When AlSe (aluminum monoselenide) (space group #12) (at a temperature of 600 K) is calculated with r²SCAN+rVV10, the median mean free path of heat-carrying phonons is 19 nm, the v_median of heat-carrying phonons is 2.0 km s⁻¹ and the median phonon scattering time for heat-carrying modes is 8.4 ps.
When electrons in Li2GeO3 (space group Cmc21) is calculated with r²SCAN + spin-orbit coupling, the peak τ-scaled power factor σS²/τ at 300 K is 3.0 ×10¹⁰ W/(m K² s), the peak τ-scaled power factor σS²/τ at 600 K is 8.3 ×10¹⁰ W/(m K² s) and the peak τ-scaled power factor σS²/τ at 900 K is 15 ×10¹⁰ W/(m K² s).
We ran DFT (r2SCAN) on FeAsP (space group #31) and found that its electronic part of the relative permittivity (εel) is 20.3, its ionic dielectric constant is 12.8, its index of refraction is 4.51, its birefringence magnitude is 0.395, its normal-incidence reflectance below the band gap is 0.406 and its optical polarizability is 8.54 Å³ per formula unit.
When InGaO₂ (space group #166) is calculated with DFT (r2SCAN), the arithmetic mean of the phonon frequencies is 312 cm⁻¹, the Debye characteristic temperature from the first moment of the phonon spectrum is 599 K, the width of the largest phonon bandgap is 0 cm⁻¹, the vibrational zero-point energy is 58.1 meV/atom and the specific heat cv at 298 K is 0.372 kJ/(kg K).
When C₄H₇ClN₂Na₂O₄S (space group #74) is calculated with r²SCAN+rVV10, the mean on-site force constant Φii of Na is 55 N/m, the mean on-site force constant Φii of C is 794 N/m, the mean on-site force constant Φii of O is 475 N/m, the mean on-site force constant Φii of N is 808 N/m, the mean on-site force constant Φii of H is 255 N/m and the mean on-site force constant Φii of S is 216 N/m.
We ran HSE06 + spin-orbit coupling on electrons in ZnBeTe₂ (space group #31) and found that its thermopower at 300 K for a doping level of 1e+18 cm⁻³ is -432 uV/K, its thermopower at 300 K for a doping level of 1e+19 cm⁻³ is -240 uV/K, its thermopower at 300 K for a doping level of 1e+20 cm⁻³ is -108 uV/K and its thermopower at 300 K for a doping level of 1e+21 cm⁻³ is -46 uV/K.
We ran r²SCAN and HSE06 on AgInCr₄Se₈ (space group #216) and found that its highest longitudinal piezoelectric constant e is 0.02 C/m2, its largest longitudinal piezoelectric modulus d is 0.3 pC/N, its largest shear piezoelectric modulus d is 0.5 pC/N, its magnitude of dh is 0.0 pC/N, its maximum g33 over all directions is 2.9 mV m/N and its (k_t²)_max is 0.0 %.
We ran DFT (r2SCAN) on Ba₄Nb₂WO₁₂ (space group #160) and found that its u_rms,∥c(Ba, 298 K) is 0.086 Å, its square root of the mean-square displacement (MSD) of Ba along an axis normal to c at 298 K is 0.083 Å, its u_rms,∥c(Nb, 298 K) is 0.060 Å, its square root of the mean-square displacement (MSD) of Nb along an axis normal to c at 298 K is 0.064 Å, its u_rms,∥c(W, 298 K) is 0.058 Å and its square root of the mean-square displacement (MSD) of W along an axis normal to c at 298 K is 0.068 Å.
We ran DFT (r2SCAN) on Cu₂ZnSnS₄ (copper zinc tin sulfide) (space group #121) and found that its elastic constant C11 is 103 GPa, its elastic constant C12 is 66.6 GPa, its elastic constant C13 is 64.1 GPa, its elastic constant C33 is 104 GPa, its elastic constant C44 is 43.9 GPa and its elastic constant C66 is 46.7 GPa.
When LiCo₂P₃O₁₀ (space group #11) is calculated with r²SCAN+U and HSE06, the total (electronic + ionic) dielectric constant is 7.
We ran DFT (r2SCAN) on D0a MoNi₃ and found that its rms displacement of Mo along the a axis at 298 K is 0.058 Å, its root-mean-square displacement of molybdenum atoms along b at 298 K is 0.057 Å, its u_rms,∥c(Mo, 298 K) is 0.056 Å, its rms displacement of Ni along the a axis at 298 K is 0.067 Å, its root-mean-square displacement of nickel atoms along b at 298 K is 0.063 Å and its u_rms,∥c(Ni, 298 K) is 0.063 Å.
We ran r²SCAN + spin-orbit coupling on electrons in Ba₄Sn₃O₁₀ (space group #139) and found that its thermopower at 600 K for a doping level of 1e+18 cm⁻³ is -460 uV/K, its thermopower at 600 K for a doping level of 1e+19 cm⁻³ is -266 uV/K and its thermopower at 600 K for a doping level of 1e+20 cm⁻³ is -97 uV/K.
When Cu₃WO₆ (space group #205) is calculated with DFT (r2SCAN), the single-axis rms displacement u_rms (Cu, 298 K) is 0.110 Å, the single-axis rms displacement u_rms (W, 298 K) is 0.063 Å and the single-axis rms displacement u_rms (O, 298 K) is 0.083 Å.
We ran r²SCAN + spin-orbit coupling on ZnIn₄P₄S (space group #160) (remark: The undoped crystal's own electrons and holes change the coefficient by 10 μV/K or more up to 10¹⁸ per cm³ at 900 K, and the second set's often at heavier doping and lower temperature too. Those values hang on the gap, and on giving electrons and holes the same relaxation time. r2SCAN usually makes a gap too narrow. HSE06 gives these bands a gap of 1.36 eV) and found that its S_undoped(600 K) is -614 uV/K and its S_undoped(900 K) is -404 uV/K.
When Cs₄Cu₃F₁₀ (space group #5) is calculated with DFT (r2SCAN), the net spin moment is 0.2 Bohr magnetons per atom.
We ran r²SCAN and r²SCAN+rVV10 on YAlSe₃ (space group #6) (remark: signs depend on the cell's orientation) and found that its ionic contribution to the electro-optic coefficient r11 is -2.98 pm/V, its ionic contribution to the electro-optic coefficient r31 is 2.50 pm/V, its ionic contribution to the electro-optic coefficient r21 is -2.42 pm/V, its ionic contribution to the electro-optic coefficient r13 is 0.96 pm/V, its ionic contribution to the electro-optic coefficient r51 is 0.78 pm/V and its ionic contribution to the electro-optic coefficient r33 is -0.34 pm/V.
We ran hybrid DFT (HSE06) on the Sr 3d5/2 core level of KSrPuF₆ (space group #163) and found that its core-level binding energy referenced to the VBM is 132.41 eV.
When TeSe₂ (space group #164) is calculated with r²SCAN + spin-orbit coupling (remark: The undoped crystal's own electrons and holes change the coefficient by 10 μV/K or more up to 10¹⁹ per cm³ at 300 K, up to 10²⁰ at 600 K and up to 10²⁰ at 900 K, and the second set's often at heavier doping and lower temperature too. Those values hang on the gap, and on giving electrons and holes the same relaxation time. r2SCAN usually makes a gap too narrow. HSE06 gives these bands a gap of 0.15 eV), the S (undoped, τ ∝ 1/DOS, 300 K) is -61 uV/K, the S (undoped, τ ∝ 1/DOS, 600 K) is -46 uV/K and the S (undoped, τ ∝ 1/DOS, 900 K) is -36 uV/K.
When Lu₃ScO₆ (space group #148) is calculated with DFT (r2SCAN), the highest phonon frequency ω_max is 671 cm⁻¹, the arithmetic mean of the phonon frequencies is 329 cm⁻¹, the Debye characteristic temperature from the first moment of the phonon spectrum is 632 K, the width of the largest phonon bandgap is 40 cm⁻¹, the vibrational zero-point energy is 61.3 meV/atom and the specific heat cv at 298 K is 0.297 kJ/(kg K).
We ran r²SCAN + spin-orbit coupling on holes in Bi₂OSe₂ (space group #129) (remark: The undoped crystal's own electrons and holes change the coefficient by 10 μV/K or more up to 10¹⁹ per cm³ at 600 K and up to 10²⁰ at 900 K, and the second set's often at heavier doping and lower temperature too. Those values, of which some even have their sign reversed, hang on the gap, and on giving electrons and holes the same relaxation time. r2SCAN usually makes a gap too narrow. HSE06 gives these bands a gap of 0.48 eV) and found that its peak τ-scaled power factor σS²/τ at 300 K is 20 ×10¹⁰ W/(m K² s), its peak τ-scaled power factor σS²/τ at 600 K is 43 ×10¹⁰ W/(m K² s) and its peak τ-scaled power factor σS²/τ at 900 K is 66 ×10¹⁰ W/(m K² s).
We ran r²SCAN + spin-orbit coupling on holes in Na2BO2(OH) (space group Pnma) and found that its thermopower at 900 K for a doping level of 1e+18 cm⁻³ is 822 uV/K, its thermopower at 900 K for a doping level of 1e+19 cm⁻³ is 623 uV/K, its thermopower at 900 K for a doping level of 1e+20 cm⁻³ is 425 uV/K and its thermopower at 900 K for a doping level of 1e+21 cm⁻³ is 225 uV/K.
When Fe₂P₂O₇ (iron(II) pyrophosphate) (space group #14) is calculated with r²SCAN+U, the single-axis rms displacement u_rms (Fe, 298 K) is 0.084 Å, the single-axis rms displacement u_rms (P, 298 K) is 0.071 Å and the single-axis rms displacement u_rms (O, 298 K) is 0.106 Å.
When NaTaCl6 (space group P21/c) is calculated with r²SCAN+rVV10, the mean atomic volume is 25 Å³ per atom. As measured, it has a volume of 26.33 Å³/atom (diffraction).
When TiOCl (titanium(III) oxychloride) (space group #59) is calculated with r²SCAN+U+rVV10 and HSE06, the electronic part of the relative permittivity (εel) is 3.75, the ionic dielectric constant is 7.03, the index of refraction is 1.94, the birefringence magnitude is 0.178, the normal-incidence reflectance below the band gap is 0.102 and the optical polarizability is 5.86 Å³ per formula unit.
When SrAl₂As₂O₇ (space group #155) is calculated with DFT (r2SCAN), the highest longitudinal piezoelectric constant e is 0.32 C/m2, the largest longitudinal piezoelectric modulus d is 4.4 pC/N, the largest shear piezoelectric modulus d is 9.2 pC/N, the magnitude of dh is 0.0 pC/N, the maximum g33 over all directions is 62.4 mV m/N and the (k_t²)_max is 1.0 %.
When MnCo3Ga4 (space group P4/mmm) is calculated with DFT (PBEsol), the electrical resistivity at 300 K is 11 μΩ-cm.
We ran DFT (r2SCAN) on Ruddlesden-Popper Sr2TiO4 (space group I4/mmm) and found that its electronic part of the relative permittivity (εel) is 4.55, its ionic dielectric constant is 55.1, its index of refraction is 2.13, its birefringence magnitude is 0.053, its normal-incidence reflectance below the band gap is 0.131 and its optical polarizability is 12.3 Å³ per formula unit. Measurements on it find an electronic permittivity of 4.5 (powder, infrared reflectivity fit).
When CuPtGaO₄ (space group #74) is calculated with r²SCAN + spin-orbit coupling (remark: The undoped crystal's own electrons and holes change the coefficient by 10 μV/K or more up to 10¹⁹ per cm³ at 600 K and up to 10²⁰ at 900 K, and the second set's often at heavier doping and lower temperature too. Those values, of which some even have their sign reversed, hang on the gap, and on giving electrons and holes the same relaxation time. r2SCAN usually makes a gap too narrow. HSE06 gives these bands a gap of 1.43 eV; The holes are so heavy that they may hop rather than move in bands, which the calculation assumes), the c-axis electrical conductivity per relaxation time σ/τ of the undoped material at 300 K is 0.00034 ×10¹⁸ per Ω m s, the c-axis electrical conductivity per relaxation time σ/τ of the undoped material at 600 K is 0.11 ×10¹⁸ per Ω m s and the c-axis electrical conductivity per relaxation time σ/τ of the undoped material at 900 K is 0.98 ×10¹⁸ per Ω m s.
We ran DFT (r2SCAN) on chalcopyrite MgSnP₂ and found that its highest phonon frequency ω_max is 388 cm⁻¹, its ωLO,max at Γ is 388 cm⁻¹, its arithmetic mean of the phonon frequencies is 232 cm⁻¹, its Debye characteristic temperature from the first moment of the phonon spectrum is 446 K, its width of the largest phonon bandgap is 7 cm⁻¹ and its vibrational zero-point energy is 43.2 meV/atom.
When Cs₂Pt₃S₄ (space group #69) (at a temperature of 600 K) is calculated with r²SCAN+rVV10, the κ_lat (a axis) is 2.4 W/m-K, the lattice thermal conductivity along the b axis is 2.1 W/m-K and the lattice thermal conductivity κl in the c direction is 0.31 W/m-K.
We ran DFT (r2SCAN) on CuAuSe₄ (space group #11) (remark: without LO-TO splitting) and found that its highest Γ-point phonon frequency is 244 cm⁻¹.
When electrons in W₃MoSe₆S₂ (space group #156) is calculated with r²SCAN + spin-orbit coupling (remark: The undoped crystal's own electrons and holes change the coefficient by 10 μV/K or more up to 10¹⁸ per cm³ at 600 K and up to 10¹⁹ at 900 K, and the second set's often at heavier doping and lower temperature too. Those values hang on the gap, and on giving electrons and holes the same relaxation time. r2SCAN usually makes a gap too narrow. HSE06 gives these bands a gap of 0.78 eV), the thermopower at 300 K for a doping level of 1e+18 cm⁻³ is -442 uV/K, the thermopower at 300 K for a doping level of 1e+19 cm⁻³ is -244 uV/K and the thermopower at 300 K for a doping level of 1e+20 cm⁻³ is -65 uV/K.